Calculated properties

1. WHf₂SnS₈ (C2/m): PET-OMAD-S (machine-learned potential) cell volume per atom 22 Å3/atom
2. chalcopyrite BeSiN2 (I-42d), +1.2% uniaxial strain along [001]: PET-OMat-S+D3(BJ) (machine-learned potential) cell volume per atom 8 Å3/atom; vs experiment: unstrained BeSiN2 (Pna21): volume 8.36 Å³/atom (diffraction)
3. TiTaSi₄ (C2/m), (001) biaxial strain, ε = -0.5%: MACE-MPA-0 (machine-learned potential) cell volume per atom 14 Å3/atom
4. AgAl (R-3m), started as CuPt type: PET-MAD-S 1.6 (machine-learned potential) relative energy vs. the Cmmm polymorph -56.44 meV per atom
5. Pb₃HfZr₂O₉ (Cmmm): SevenNet-0 (machine-learned potential) enthalpy of formation -2.5 eV per atom
6. Na₅LiS₆ (Amm2), under biaxial strain of -2.25% in the (001) plane, other dimensions fixed: PBE average nearest-neighbor distance 2.486 angstrom, minimum first-shell distance around Li 2.760 angstrom, longest Li–X distance (X = first-shell neighbor) 2.777 angstrom
7. WMnO4 (Cmmm): revPBE near-Fermi-level density of states (DOS, window half-width ≈ 0.2 eV) 0.283 states/eV per atom, spin polarization around the Fermi energy 50.92 %, largest single-site spin moment (m_max) 3.838 Bohr magnetons; vs experiment: WMnO4 (P2/c): ordered moment 4.6 μB (for Mn, at a low temperature, by neutron powder diffraction, on a polycrystal)
8. Li₇Mn₄IrO₁₂ (C2): r²SCAN mean distance between the iridium site and the 6 closest atoms 2.075 angstrom
9. CoPt2NiSi4 (Pm), -1% biaxial strain in the (010) plane: TPSS (remark: doubtful: the average over energy may be far from the value at the Fermi level itself, and can even change the other way) near-Fermi-level density of states (DOS, window half-width ≈ 0.2 eV) 0.296 states/eV per atom
10. Co₄Pt₂TiNiAl₈ (Imm2): r²SCAN cell volume per atom 13 Å3/atom
11. Cr₆Cu₂CN (Fm3̄m), (111) biaxial strain, ε = +1.2%: PBEsol cell volume per atom 11 Å3/atom
12. Nb2MnCoSb2 (R3m): PBE length of lattice vector a 4.241 angstrom, c-axis lattice parameter 20.57 angstrom, D_calc 8.444 g/cm3, average nearest-neighbor distance 2.554 angstrom, minimum first-shell distance around Nb 2.488 angstrom, longest Nb–X distance (X = first-shell neighbor) 2.995 angstrom
13. HfTiGe₂Si₂ (F222): PBE frequency of the lowest Γ-point optical mode (negative values denote imaginary frequencies) 95.19 cm⁻¹
14. In₂B₄N₃P₃ (Amm2), at 6 GPa: PBE+D3(BJ) cell volume per atom 13 Å3/atom
15. GaAlAsSb (P3m1), +2% biaxial strain in the (0001) plane: rev-vdW-DF2 (remark: doubtful: the gap is so narrow that the bands may be inverted) electron effective mass m* 0.17 m0
16. GeSiCSn (R3m), strained +1.5% in shear between [11̄00] and [112̄0]: PBE calculated bandgap 0.0 eV
17. HfZrS4 (P-3m1), -1.6% uniaxial strain along [1-100]: HSE06@PBE calculated Eg (direct) 2.543 eV
18. W₂MoO₉ (Cmmm), (001) biaxial strain, ε = +0.75%: HSE06@PBE calculated Eg (direct) 2.497 eV
19. LiF₂H (R3̄m), (0001) biaxial strain, ε = +2%: PBE static k value 10
20. In₄SbP₃ (P4̄3m): GFN1-xTB (tight binding) (remark: without LO-TO splitting) maximum zone-center phonon frequency (no LO-TO splitting) 326 cm⁻¹
21. CuAu-I ordered InGaAs₂ (P4̄m2), ε = +3% along [110], all other strain components zero: PET-OMat-S (machine-learned potential) (remark: without LO-TO splitting) maximum zone-center phonon frequency (no LO-TO splitting) 220 cm⁻¹
22. SrSnO₂ (P2₁/m): r²SCAN electron effective mass m* 0.94 m0
23. GaYN₂ (P3m1): PBE cell volume per atom 15 Å3/atom
24. Co₂Cu (P4/mmm), fixed Ga₂Cu cell: PBE average nearest-neighbor distance 2.557 angstrom, mean distance between the cobalt site and the 4 closest atoms 2.557 angstrom